With DFT (PBEsol), we obtain for intermetallic CuAg [Pmma] a volume of 14.1 Å3/atom.
With DFT (r2SCAN), we obtain for V9Nb2 [C2/m] a volume of 14.2 Å3/atom.
With AM05, we obtain for triple perovskite Ba3CoNb2O9 a net spin moment of 0.20 μB/atom. Experimentally, it has a saturation moment per atom of 0.14 μB (powder, in a saturating field, 0.64 K, high-field VSM).
Calculations on intermetallic CoPd3In2 [Cm] with hybrid DFT (HSE06) (remark: doubtful: it includes the strain energy of another functional's geometry) yield a ΔEf of -0.47 eV/atom.
With hybrid DFT (HSE06), we obtain for In4N2AsSb [P-4m2] (+0.5% uniaxial deformation along [100]) a calculated energy gap of 0.00 eV.
Calculations on potassium lanthanum hafnium oxide (KLaHf2O6) [Amm2] (at 5 gigapascals) with HSE06@PBE yield a calculated smallest valence-to-conduction band gap at the same k-point of 5.566 eV.
Calculations on intermetallic CoCu5Ni2 [I4/mmm] with EAM (force field) yield a G_VRH of 65.32 GPa, an E_Hill of 167.7 GPa, a second-order elastic constant C11 of 178.8 GPa, a second-order elastic constant C12 of 106.9 GPa, a second-order elastic constant C13 of 104.7 GPa and a second-order elastic constant C33 of 174.0 GPa.
With OFR2, we obtain for calcium tantalum oxide (CaTa7O9) [P4/mmm] a DOS within ~0.4 eV of EF of 0.213 states/eV per atom.
Calculations on intermetallic MnCo3Pt2Ni2 [P-4m2] with MS-B86bl yield a DOS within ~0.2 eV of EF of 0.531 states/eV per atom, a spin polarisation near the Fermi level of -36.15 % and a largest on-site spin moment of 3.660 Bohr magnetons.
With SCAN0, we obtain for hafnium zirconium oxide (HfZrO4) [Cmmm] a calculated smallest valence-to-conduction band gap at the same k-point of 6.424 eV.
Calculations on rhombohedral BaTiO3 with WC (remark: doubtful: it includes the strain energy of another functional's geometry) yield a ΔEf of -3.21 eV/atom. Measurements on BaTiO3 (P4mm) find a formation enthalpy of -1659.8 kJ/mol, or -3.4405 eV/atom (298 K).
With rigid-ion Morse (force field), we obtain for Mg4SiGeO8 [F-43m] (ε_biax = +0.75% in the (001) plane) an E(ε) − E(0) of 0.967 meV/atom and an average in-plane stress (σxx + σyy)/2 (tensile > 0) of 2.025 GPa.
Calculations on zirconium sulfide (ZrS3) [Cmcm] (at 3 gigapascals) with GFN1-xTB (tight binding) (remark: doubtful: it relaxed to a cell whose proportions differ from the given one's by over 8%) yield a calculated energy gap of 0.64 eV. In experiments on ZrS3 (ZrSe3 type, P21/m) at ambient pressure, the optical gap is 2.08 eV (single crystal, indirect exciton gap, E perpendicular to b, optical absorption).
With vdW-DF-cx, we obtain for C10H8BrN3O2 [P21/m] (+2% biaxial (001) strain at constant perpendicular cell length) a calculated energy gap of 2.43 eV.
Calculations on 6H-Ba3SrTa2O9 (at 3 gigapascals) with hybrid DFT (HSE06) yield a lattice parameter a of 6.033 Å, a unit cell dimension c of 15.28 Å, a calculated density of 6.933 g/cm3, a mean NN distance of 2.125 Å, a d_min(O–first shell) of 1.886 Å and a maximum first-shell bond length around oxygen of 2.124 Å. Measurements on Ba3SrTa2O9 (P63/m) at ambient pressure find a = 6.078, c = 15.336 Å (diffraction).
With DFT (r2SCAN), we obtain for intermetallic CoNi12Au3 [P4/mmm] (with the lattice vectors of CoNi12Cu3) a bulk elastic modulus of 336 GPa.